Computed values

formula & symmetry & system & functional & remark & volume [Å³/atom] & experiment \\
\hline
Zn$_{2}$Y$_{2}$Te & P-6m2 & - & HSE & - & 24.6 & - \\
Sc2HfN2 & R-3m & - & LDA & - & 13.5 & - \\
InAl4AsSb4 & R3m & - & r²SCAN & - & 29.2 & - \\
Ti3Pd5 & P4/mmm & -1.5% biaxial strain in the (001) plane & GGA-PBEsol & - & 14.8 & - \\
In$_{8}$AgCuAu$_{2}$ & I4/mmm & - & HSE & - & 23.2 & - \\
tin disulfide & Fd-3m & -3.6% uniaxial strain along [001] & LDA & - & 22.0 & - \\
PbHf$_{2}$SiO$_{8}$ & Cmm2 & - & GGA-PBEsol & - & 11.5 & - \\
cupric oxide & P4$_{2}$/mmc & -1.6% uniaxial strain along [100] & TM & - & 10.8 & unstrained CuO (C2/c): volume 10.13 Å³/atom (diffraction) \\
V$_{4}$Zr$_{4}$SiGe$_{3}$ & I4mm & - & GGA-PBEsol & - & 16.3 & - \\
MoCu2Al & Cmmm & - & HSEsol+SOC & - & 12.8 & - \\
Sc$_{3}$Te$_{2}$Se & P-3m1 & -1.5% uniaxial strain along [0001] & MACE-MPA-0 (machine-learned potential) & - & 23.8 & - \\
Ti$_{2}$SeS & Imma & - & BEEF-vdW & doubtful: it relaxed to a cell whose proportions differ from the given one's by over 8% & 18.7 & - \\